| compound | space group | system | theory | remark | result | experiment |
|---|---|---|---|---|---|---|
| Hg6SSe2Te3 | P3m1 | - | optB88-vdW | - | average volume per atom 33.6 Å^3/atom | - |
| RuAsSb | Pmn2₁ | - | GGA-PBEsol | without LO-TO splitting | maximum zone-center phonon frequency (no LO-TO splitting) 288 1/cm | - |
| Ta2CoCuSn2 | P3m1 | - | PET-OMat-S (machine-learned potential) | - | lowest zone-center optical phonon frequency (negative if imaginary) 96.72 1/cm | - |
| PbSnBi₂ | R3m | - | GGA-PBE | - | average DOS within approximately ±0.2 eV of the Fermi level 0.521 states/eV per atom; Fermi velocity averaged over the Fermi surface 10.19 10⁵ m/s | - |
| InGaAlP₃ | P3m1 | (0001) plane strained biaxially by -3% | HSE06@PBE | - | calculated minimum direct band gap 1.919 eV | - |
| PtOS | Cmmm | - | GGA-PBE | - | calculated band gap 0.00 eV | - |
| Cd₃Se₂Te | P3m1 | - | GGA-PBEsol | - | calculated band gap 0.00 eV | - |
| InGa₂BSb₄ | P3m1 | - | r²SCAN | - | ΔHf 0.09 eV/atom | - |
| SbBN₂ | P3m1 | - | rev-vdW-DF2 | - | average DOS within approximately ±0.4 eV of the Fermi level 0.194 states/eV per atom | - |
| orthorhombic tridymite (SiO2) | C2221 | +3% uniaxial strain along [010] | HSE06@PBE | - | calculated band gap 7.38 eV | unstrained SiO2 (phase not stated): band gap = 9.0 eV (300 K) |
| CaCl2-type CaBr₂ | Pnnm | uniaxially strained by +1% along [010] | GGA-PBE | - | directional harmonic mean hole mass ⟨1/mh*⟩⁻¹ 0.850 mₑ; E_strain 0.152 meV/atom; uniaxial stress (tension positive) 0.144 GPa | - |
| SnGeSi₈C₁₀ | Pm | [001], [010] shear strain component = +5.4% | GFN1-xTB (tight binding) | - | calculated minimum direct band gap 2.048 eV | - |
| Ti₂CGe MAX phase | - | uniaxially strained by +3% along [0001] | SevenNet-l3i5 (machine-learned potential) | - | average volume per atom 13.7 Å^3/atom | - |
| In₄P₃As | Cm | - | PBE+D3(BJ) | - | directional harmonic mean hole mass ⟨1/mh*⟩⁻¹ 0.074 mₑ | - |
| Sn₂GeSi₅ | Cm | uniaxially strained by +1% along [100] | GGA-PBEsol | - | cell length a 15.18 Å; cell parameter along the b axis 4.035 Å; cell length c 6.974 Å; ρ 3.951 g cm⁻³; avg. NN distance rNN 2.438 Å; min. Si–1NN distance 2.379 Å | - |
| MgZnAl₄O₈ | F4̄3m | uniaxially strained by -2% along [001] | GGA-PBE | - | average volume per atom 9.7 Å^3/atom | - |
| alpha-MoB₂ | P6/mmm | (0001) plane strained biaxially by -1% | PET-OMAD-S (machine-learned potential) | without LO-TO splitting | maximum zone-center phonon frequency (no LO-TO splitting) 889 1/cm | - |
| YTiO₃ | Pm3̄m | at the lattice parameters of YAlO₃ | GGA-PBE | - | avg. NN distance rNN 2.010 Å; average Ti-site bond length (6 nearest neighbors) 1.856 Å | - |
| MgZnSi₂N₄ | Pc | P = 5 GPa | GGA-PBEsol | - | CBM effective mass 0.36 mₑ | - |
| Bi₂FeAlO₆ | R3 | [0001], [112̄0] shear strain component = +2.25% | GGA-PBEsol | - | avg. NN distance rNN 1.992 Å; min. Bi–1NN distance 2.294 Å; first-shell Bi bond distance (max.) 2.493 Å | - |
| CoFe | Cmm2 | +4.5% biaxial strain in the (010) plane, other dimensions held | MEAM (force field) | - | E_strain 61.02 meV/atom; average in-plane stress (tensile positive) 16.79 GPa | - |
| PbAl2ZrO6 | P4/mmm | at 8 GPa | r²SCAN | - | calculated band gap 2.19 eV | - |
| MgZnO₂ | R3m | - | r²SCAN | - | calculated minimum direct band gap 2.043 eV | MgZnO2 (alloy, P63mc): band gap = 4.5 eV (film) |
| Al₂Cu | P3̄m1 | (0001) plane strained biaxially by -2% | GGA-PBE | - | average DOS within approximately ±0.2 eV of the Fermi level 0.217 states/eV per atom; Fermi velocity averaged over the Fermi surface 10.89 10⁵ m/s | - |
| Zr₃Ti₄N₇ | Immm | (100) plane strained biaxially by -1% | PET-OMat-S (machine-learned potential) | - | E_strain 3.283 meV/atom; average in-plane stress (tensile positive) -4.963 GPa | - |
| NiAl₂ | P2₁/m | [100], [010] shear strain component = +1.12% | GGA-PBEsol | - | calculated band gap 0.00 eV | - |
| WC-type NbN | P-6m2 | - | RPBE | doubtful: it includes the strain energy of another functional's geometry | ΔHf -0.98 eV/atom | NbN (phase not stated): formation enthalpy = -59 kcal/mol (298 K) |
| La2ScTaO7 | Cmmm | - | GGA-PBEsol | - | average volume per atom 14.0 Å^3/atom | - |
| Rh₃Te₈ | R3̄ | uniaxially strained by -2.25% along [11̄00] | GGA-PBEsol | - | cell length c 10.98 Å; ρ 8.521 g cm⁻³; avg. NN distance rNN 2.631 Å; min. Te–1NN distance 2.621 Å; first-shell Te bond distance (max.) 2.891 Å; mean transverse strain ε_trans 0.618 % | - |
| CdCl₂ | R3̄m | - | PBE+D3(BJ) | - | ρ 4.082 g cm⁻³; avg. NN distance rNN 2.648 Å; cell length a 3.848 Å; cell length c 17.45 Å; average Cl-site bond length (3 nearest neighbors) 2.648 Å | density = 4.047 g/cm³ (298 K, specific gravity), a = 3.854, c = 17.46 Å (hexagonal) |
| BiSbSTe2 | R3m | - | PBE+D3(BJ) | - | ΔHf -0.22 eV/atom | - |
| LaCd₂Ge₂ | P3̄m1 | - | GGA-PBEsol | - | ρλ along the c-axis 14.46 10⁻¹⁶ Ω m² | - |